Calculated properties

Calculations on CrFe$_{2}$ intermetallic (Fmmm) with rSCAN (remark: not the ground state; doubtful: it includes the strain energy of another functional's geometry) yield a formation energy of 0.18 eV per atom.

Calculations on orthorhombic Cl$_{2}$Pb with rSCAN (remark: doubtful: the k-points may have missed a band edge, or a crossing of bands) yield an electron effective mass of 0.72 electron masses.

Calculations on AsGa$_{6}$P$_{5}$ (Pmm2) ((100)-plane biaxial strain: -0.8%) with DFT (PBE) yield a longest distance from P to its first shell of neighbours of 2.391 Å and a strain normal to the (100) plane of 0.416 %.

Calculations on Cr3Si4As2 (C222) with PET-OMat-S (machine-learned potential) (remark: without LO-TO splitting) yield a highest zone-center phonon of 424 cm⁻¹.

With SevenNet-l3i5 (machine-learned potential), we obtain for LiCu2Al2 (P4/nmm) an elastic constant C11 of 47.26 GPa, an elastic constant C12 of 68.50 GPa, an elastic constant C13 of 61.53 GPa, an elastic constant C33 of 124.4 GPa and an elastic constant C44 of 23.31 GPa.

Calculations on AuCoAs (gold cobalt arsenide) (P$\bar{6}$2m) (under 7.5 GPa) with DFT (PBE) yield a magnetic moment of 0.29 μB per atom.

With PBE+D4, we obtain for Ag6GaSb (Pmm2) (-2.25% uniaxial strain along [100]) a density of states within about 0.2 eV of the Fermi level of 0.295 states/eV per atom.

With PBE+D3(BJ), we obtain for 1T-TiTe2 (P-3m1) a volume of 25.0 Å³ per atom. Measurements on TiTe2 (P-3m1) find a volume of 26.76 Å³/atom (diffraction).

With DFT (PBE), we obtain for wurtzite BP an energy relative to the zinc blende structure of 11.00 meV/atom.

Calculations on Bi$_{2}$Os$_{2}$O$_{7}$ (bismuth osmium oxide) (Fd$\bar{3}$m) ((001)-plane biaxial strain: -0.75%) with SevenNet-l3i5 (machine-learned potential) yield an energy relative to the unstrained cell of 1.038 meV/atom and a mean in-plane stress, positive in tension of -1.708 GPa.

With DFT-LDA, we obtain for TaC (tantalum carbide) (F$\bar{4}$3m) (remark: without LO-TO splitting) a highest zone-center phonon of 656 cm⁻¹.

With PET-OMAD-S (machine-learned potential), we obtain for orthorhombic perovskite BaO$_{3}$Ti ((100)-plane biaxial strain: -2%) a volume of 12.4 Å³ per atom. As measured, unstrained BaO3Ti (Amm2) has a volume of 12.87 Å³/atom (diffraction).

Calculations on Lu$_{2}$CoIn$_{3}$ intermetallic (P6$_{3}$/mmc) (ferromagnetic configuration) with DFT (PBEsol) yield a formation energy of -0.28 eV per atom.

With PBE+U, we obtain for Mn$_{2}$Na$_{2}$O$_{6}$Te (C2/m) a formation energy of -1.92 eV per atom.

Calculations on beta-Na$_{3}$S$_{4}$Sb (under 2 GPa) with DFT (r2SCAN) yield a lattice constant a of 6.999 Å, a density of 3.090 g/cm³, a mean distance to the nearest neighbour of 2.541 Å, a shortest distance from S to its first shell of neighbours of 2.340 Å, a longest distance from S to its first shell of neighbours of 2.340 Å and a change in volume of -6.785 %. Experiment gives Na3S4Sb (I-43m) at ambient pressure a = 7.191 Å (powder XRD).

With DFT-LDA, we obtain for ordered NaBr$_{0.75}$Cl$_{0.25}$ (Pm$\bar{3}$m) ((001)-plane biaxial strain: -1%) an electron effective mass of 0.31 electron masses.

With DFT (PBEsol), we obtain for TaTi$_{3}$Si$_{4}$ (tantalum titanium silicide) (Pmmm) a density of states within about 0.2 eV of the Fermi level of 0.571 states/eV per atom.

Calculations on Y$_{3}$Sc$_{2}$InN$_{6}$ (yttrium scandium indium nitride) (P2/m) with DFT (PBEsol) yield a transverse speed of sound in a polycrystal of 4.467 km/s and an elastic Debye temperature of 626.6 K.

With DFT-LDA, we obtain for Ir6TaGeSi (P-6) (remark: doubtful: it includes the strain energy of another functional's geometry) a formation energy of -0.27 eV per atom.

Calculations on O$_{5}$PW (Pnma) ((001)-plane biaxial strain: -0.5%) with DFT (PBEsol) yield an energy relative to the unstrained cell of 0.559 meV/atom and a mean in-plane stress, positive in tension of -1.040 GPa.

Calculations on AsGaInP (Pm) with DFT (PBE) yield a lattice constant a of 5.880 Å, a lattice constant b of 4.128 Å, a lattice constant c of 12.37 Å, a density of 4.820 g/cm³, a mean distance to the nearest neighbour of 2.479 Å and a β of the conventional cell of 90.01 °.

Calculations on Pt$_{2}$Sn intermetallic (P6$_{3}$/mmc) (under 20 GPa) with DFT (r2SCAN) yield a lattice constant a of 4.450 Å, a lattice constant c of 5.515 Å, a density of 17.87 g/cm³, a mean distance to the nearest neighbour of 2.632 Å and a mean distance from the Sn site to its 3 nearest neighbours of 2.569 Å.

With AM05, we obtain for L12 InPt$_{3}$ a volume of 15.9 Å³ per atom. Measurements on InPt3 (Pm-3m) find a volume of 15.86 Å³/atom (diffraction).

With DFT (r2SCAN), we obtain for CrNbN$_{2}$ (chromium niobium nitride) (Fd$\bar{3}$m) (remark: doubtful: it includes the strain energy of another functional's geometry) an energy relative to the P4/mmm order of 5.632 meV/atom.